Hf2TiAl (P4/mmm) was studied in HISS, where its calculated electronic band gap equals 0.0 eV.

the gallium yttrium nitride Ga$_{3}$YN$_{4}$ (R3m) was studied in HSE06 hybrid DFT, where its calculated electronic band gap equals 2.5 eV.

B11 TiCu was studied in r2SCAN meta-GGA, where its average DOS within approximately ±0.2 eV of the Fermi level equals 0.581 states/eV per atom and its mean carrier speed at the Fermi energy equals 3.929 10⁵ m/s.

intermetallic Zr$_{2}$VIn (P4/mmm) (in the Zr$_{2}$TaIn lattice) was studied in HSE06 hybrid DFT, where its calculated electronic band gap equals 0.0 eV.

ordered Sc$_{0.5}$Ga$_{0.5}$N (R$\bar{3}$m) (+2% axial strain along [0001] at fixed cross-section) was studied in DD-RSH-CAM, where its calculated lowest direct band-gap energy E$_{dir}$ equals 4.004 eV.

PS$_{2}$ (C2) was studied in vdW-DF-cx (remark: doubtful: it relaxed to a cell whose proportions differ from the given one's by over 8%), where its average volume per atom equals 21 Å³/atom.

ordered In$_{0.5}$Ga$_{0.5}$P$_{0.5}$Sb$_{0.5}$ (P3m1) was studied in WC, where its formation enthalpy equals -0.2 eV/atom.

Within PET-OMAD-S (machine-learned potential), intermetallic TaRuRhAl (I$\bar{4}$m2) is found to have a wavenumber of the lowest-lying optical phonon at the Brillouin zone centre (negative if imaginary) of 155.8 cm-1.

the lithium selenide LiSe$_{8}$ (P$\bar{1}$) was studied in HSE06+D3(BJ), where its average DOS within approximately ±0.2 eV of the Fermi level equals 0.128 states/eV per atom.

Within r2SCAN meta-GGA, Ag2CdGeSeTe3 (Cm) (remark: without LO-TO splitting) is found to have an ω$_{max}$(Γ) of 239 cm-1.

When BaZrO3 (cubic perovskite, Pm-3m) is measured, the smallest direct gap is 4.86 eV (UV-visible transmittance). Within r2SCAN-L, the barium zirconium oxide BaZrO$_{3}$ (I4/mcm) is found to have a calculated lowest direct band-gap energy E$_{dir}$ of 3.416 eV.

Within PET-OMat-S (machine-learned potential), L12-ordered Au$_{3}$Cu (+2.4% shear deformation between [110] and [001]) is found to have a wavenumber of the lowest-lying optical phonon at the Brillouin zone centre (negative if imaginary) of 71.58 cm-1.

Within DFT (PBEsol), the magnesium vanadium germanide MgVGe (P4/nmm) (4 GPa) (remark: without LO-TO splitting) is found to have an ω$_{max}$(Γ) of 316 cm-1.

the nickel copper arsenide NiCuAs (P4/nmm) was studied in SevenNet-l3i5 (machine-learned potential) (remark: doubtful: it relaxed to a cell whose proportions differ from the given one's by over 8%), where its average volume per atom equals 14 Å³/atom.

the rubidium gold telluride RbAu$_{3}$Te$_{2}$ (P$\bar{3}$m1) was studied in DFT (PBEsol), where its average volume per atom equals 32 Å³/atom.

In experiments on unstrained BeSiN2 (Pna21), the volume is 8.36 Å³/atom (diffraction). chalcopyrite BeSiN2 (I-42d) (+1% biaxial strain in the (110) plane) was studied in mBEEF, where its average volume per atom equals 8 Å³/atom.